orthorhombic Co1 Ni2 Si6 [Immm, orthorhombic], uniaxial strain ∥ [100]: +2% by LAK => cell volume per atom 13 A^3/atom
triclinic Cr1 O8 Rb1 Si3 [P-1, triclinic] by PBE+U => cell volume per atom 15 A^3/atom
tetragonal Nb1 O4 V1 [I-4m2, tetragonal] by PET-OMat-S (machine-learned potential) => cell volume per atom 13 A^3/atom
Ba2OCl2 [Ibam] by MACE-MPA-0 (machine-learned potential) => cell volume per atom 31 A^3/atom
rhombohedral Sb [R-3m], -1% biaxial strain in the (0001) plane by PET-MAD-S 1.6 (machine-learned potential) => cell volume per atom 32 A^3/atom [measured: unstrained Sb (R-3m): volume = 29.99 Å³/atom (78 K, diffraction)]
monoclinic Cd1 Co4 O5 [Cm, monoclinic] by GGA-PBEsol => cell volume per atom 11 A^3/atom
B1 ScN, uniaxial strain ∥ [110]: +1.2% by SCAN => cell volume per atom 11 A^3/atom [measured: unstrained ScN (Fm-3m): volume = 11.39 Å³/atom (diffraction)]
monoclinic B4 Co1 Cr1 Ni2 [Pm, monoclinic], under biaxial strain of +0.75% in the (001) plane by GGA-PBEsol => cell volume per atom 8 A^3/atom
cubic KTaO3, at a pressure of 4 GPa by r²SCAN+rVV10+SOC => cell volume per atom 12 A^3/atom [measured: KTaO3 (Pm-3m) at ambient pressure: volume = 12.69 Å³/atom (298 K, diffraction)]
rhombohedral Ca1 O6 Sc2 Sn1 [R3, rhombohedral] by SevenNet-l3i5 (machine-learned potential) => cell volume per atom 13 A^3/atom
tetragonal Au1 In2 [I4/mmm, tetragonal] by GGA-PBE => cell volume per atom 24 A^3/atom [measured: Au1 In2 (Fm-3m): volume = 22.91 Å³/atom (diffraction)]
cubic Hf1 K1 La1 O6 Ti1 [F-43m, cubic] by r2SCAN meta-GGA => cell volume per atom 13 A^3/atom
rhombohedral K1 Li1 O6 Ta2 [R3, rhombohedral] by MACE-MPA-0 (machine-learned potential) => cell volume per atom 13 A^3/atom
orthorhombic Li4 O4 Ti1 [Cmcm, orthorhombic], uniaxial strain ∥ [001]: -0.5% by rigid-ion Morse (force field) => cell volume per atom 10 A^3/atom
hexagonal Nb1 S4 Ta1 [P-6m2, hexagonal] by rVV10 => cell volume per atom 20 A^3/atom
Mg17La2 [P63/mmc] by GGA-PBE => cell volume per atom 25 A^3/atom [measured: volume = 25.05 Å³/atom (diffraction)]
alpha-GeTe [R3m], -2% biaxial strain in the (0001) plane by GGA-PBEsol => cell volume per atom 25 A^3/atom [measured: unstrained GeTe (Fm-3m): volume = 26.81 Å³/atom (diffraction)]
WMoN2 [Cm] by GGA-PBE => cell volume per atom 10 A^3/atom
CuAu-ordered InGaSb2 [P-4m2, tetragonal] by DFT-LDA => cell volume per atom 30 A^3/atom
matlockite-type SrFBr [P4/nmm, tetragonal], uniaxial strain ∥ [110]: -2% by CHGNet 0.3.0+D3(BJ) (machine-learned potential) => cell volume per atom 22 A^3/atom
monoclinic Ge1 Hf1 O8 Si2 [P2, monoclinic] by GGA-PBE => cell volume per atom 11 A^3/atom
tetragonal La2 Ni1 O6 Ru1 [P4/mmm, tetragonal] by GGA-PBEsol => cell volume per atom 12 A^3/atom [measured: La2 Ni1 O6 Ru1 (P21/c): volume = 12.25 Å³/atom (diffraction)]
rhombohedral As6 Ga2 In5 P1 [R3m, rhombohedral] by SevenNet-0 (machine-learned potential) => cell volume per atom 27 A^3/atom
hexagonal C1 Li6 Te1 [P-6m2, hexagonal] by GGA-PBEsol => cell volume per atom 15 A^3/atom
monoclinic Ge7 Mo4 Si1 [Pm, monoclinic], under biaxial strain of +3% in the (001) plane by GGA-PBEsol => cell volume per atom 16 A^3/atom
trigonal Al2 C1 S1 [P3m1, trigonal], under biaxial strain of -1.6% in the (11-20) plane by PBEsol+D3 => cell volume per atom 15 A^3/atom
orthorhombic Al12 Cu1 Ru1 [Amm2, orthorhombic], at a pressure of 2.5 GPa by r2SCAN meta-GGA => cell volume per atom 15 A^3/atom
BiVN2Br2 [Amm2] by PBE+D3(BJ) => cell volume per atom 17 A^3/atom
monoclinic Be1 Cd4 S8 Zn3 [Pm, monoclinic] by DFT-LDA => cell volume per atom 20 A^3/atom
Ru2Co2PtSi10 [R3m] by MACE-MPA-0 (machine-learned potential) => cell volume per atom 15 A^3/atom
tetragonal In1 N3 Sc2 [P4/mmm, tetragonal], uniaxial strain ∥ [001]: +3% by MACE-MPA-0 (machine-learned potential) => cell volume per atom 12 A^3/atom
ScAgO3 [P63cm] by GGA-PBE => cell volume per atom 13 A^3/atom